First-principles data

MACE-MPA-0 (machine-learned potential) gives BiGaO3 (Cm, #8) a formation energy per atom of -1.70 eV per atom.

r²SCAN gives Li2TlRhO4 (P2/m, #10) a hole effective mass mh* harmonically averaged over directions of 1.381 m_0.

HSE06 gives HgCd4STe4 (R3m) (-0.8% biaxial strain in the (0001) plane) a theoretical Eg (direct) of 0.691 eV, an E_strained − E_unstrained of 1.023 meV/atom and an average of the two in-plane principal stresses (tension taken as positive) of -0.619 GPa.

WC gives LiIrS2 (P-3m1) a hole effective mass mh* harmonically averaged over directions of 0.752 m_0.

LDA predicts that BaSrZn3O5 (Amm2, #38) has a formation energy per atom of -2.13 eV per atom.

r2SCAN+D3(BJ) gives TiNbSe4 (P2/m) a formation energy per atom of -1.12 eV per atom.

PET-OMat-S (machine-learned potential) predicts that NaLi2PBr6 (R-3, #148) has a B0 of 16 GPa.

r²SCAN predicts that RbYS2 (R-3m, #166) has a V/N of 27.4 Å³ per atom. In the lab, it shows a volume of 26.95 Å³/atom (302 K, diffraction).

r²SCAN predicts that YCdSi (P-62m, #189) has an electron-phonon resistivity at 300 K of 98.8 uOhm cm.

r²SCAN predicts that SiPtO4 (P2/m, #10) (remark: doubtful) has a theoretical Eg (direct) of 0.504 eV.

HSE06 predicts that Pb2GeTe2F2 (P-4m2, #115) has a V/N of 26.0 Å³ per atom.

r²SCAN gives CdZn2SeTe2 (P2, #3) (-1.2% [010] uniaxial strain) a minimum optical phonon frequency ω_min at the Γ point (imaginary modes negative) of 28.04 cm-1.